1. In₄Sr₃O₉ [R32]: LAK (remark: doubtful: it includes the strain energy of another functional's geometry) E_form -2.35 eV per atom
2. HfSeBr₂ [R3m]: LDA (remark: doubtful: it relaxed to a cell whose proportions differ from the given one's by over 8%) direction-averaged hole mass mh (harmonic mean) 1.136 m_0
3. HfTa2Se4 [C2/m]: SCAN N(E) within ~0.2 eV of EF 0.472 states/eV per atom
4. HgPbSSe [Cm]: AM05 (remark: doubtful: it includes the strain energy of another functional's geometry) E_form -0.27 eV per atom
5. SeOH₂ [Pca2₁]: MS2 calculated Eg 2.50 eV
6. C₁₈H₁₀Cl₂Bi₂ [P2₁/c]: rVV10 (remark: doubtful) direction-averaged hole mass mh (harmonic mean) 2.014 m_0
7. CuPt₂Co₃ [C2/m], -0.75% biaxial strain in the (001) plane: r2SCAN distance from Pt to its farthest first-shell neighbor 2.813 Å, strain perpendicular to the (001) plane 0.841 %
8. Ti₈C₂N₃ [C2/m], -0.75% biaxial strain in the (001) plane: r2SCAN a-axis length 10.42 Å, lattice constant b 6.005 Å, unit-cell edge length c 5.193 Å, mass density 4.875 g cm⁻³, mean nearest-neighbor separation 2.081 Å, smallest first-neighbour distance of nitrogen 2.070 Å
9. Ga₂Cr₂Y [I4/mmm]: mBEEF net magnetic moment μ 0.00 μ_B/atom
10. Mg2VO3 [Immm], +1% uniaxial strain along [010]: PBEsol+DMFT calculated Eg 3.13 eV
11. zinc-blende MgTe, +1% biaxial strain in the (110) plane, other dimensions held: GW (G0W0 from PBE) calculated Eg^dir 3.571 eV [experiment: unstrained MgTe (zincblende, F-43m): band gap = 3.4 eV (direct, low temperature)]
12. CsHAs₂MoO₉ [P2₁/c]: HSE06 volume 17.4 A^3/atom
13. Ti2Ag3 [Cmcm]: EAM (force field) (remark: without LO-TO splitting) maximum zone-center phonon frequency (no LO-TO splitting) 242 cm-1
14. Ca₂SbH [P4/nmm]: HSE06 E_form -0.97 eV per atom
15. W2Ru3Ni [Cm]: optPBE-vdW N(E) within ~0.2 eV of EF 1.117 states/eV per atom
16. scheelite-type ZrSiO₄, at 16 GPa: LDA (VWN) calculated Eg^dir 4.444 eV
17. WC-type TaN, -2.4% biaxial strain in the (10-10) plane: r2SCAN N(E) within ~0.2 eV of EF 0.018 states/eV per atom, energy difference ΔE with respect to the unstrained lattice 33.96 meV per atom, mean biaxial stress (tension positive) -21.99 GPa
18. Ni₄Au₃ [C2/m], spins alternating (010) planes: r2SCAN mass density 14.43 g cm⁻³, mean nearest-neighbor separation 2.514 Å
19. wurtzite-derived Zn₂PN₃, +1% biaxial strain in the (001) plane: DSH calculated Eg 4.53 eV [experiment: Zn2PN3 (Cmc21): optical gap = 3.7 eV (at an unstated temperature, by diffuse reflectance spectroscopy, on a powder)]
20. BaSrAgSb [F-43m], on the lattice of BaSrAgBi: HSE06 median optical transition energy 1.271 eV
21. Zn₂RhY₃ [P4/mmm]: MACE-MPA-0 (machine-learned potential) (remark: without LO-TO splitting) maximum zone-center phonon frequency (no LO-TO splitting) 152 cm-1
22. InPd₄Au [Cmmm]: HSE06 (remark: doubtful: it relaxed to a cell whose proportions differ from the given one's by over 8%) volume 16.2 A^3/atom
23. Pb₂NaLiCl₆ [R3], R3 order with 100% unlike pairs: PBEsol volume 26.1 A^3/atom
24. Ni: r2SCAN N(E) within ~0.2 eV of EF 1.296 states/eV per atom, mean carrier speed at the Fermi energy 3.390 10⁵ m/s, spin polarisation near the Fermi level -78.27 %, Hill shear modulus 105.2 GPa, isotropic Young's modulus in the Voigt–Reuss–Hill (VRH) scheme 271.3 GPa, C11 303.4 GPa [experiment: shear modulus = 76 GPa (typical value), Young's modulus = 210 GPa (fcc), C11 = 247 GPa (fcc, 300 K)]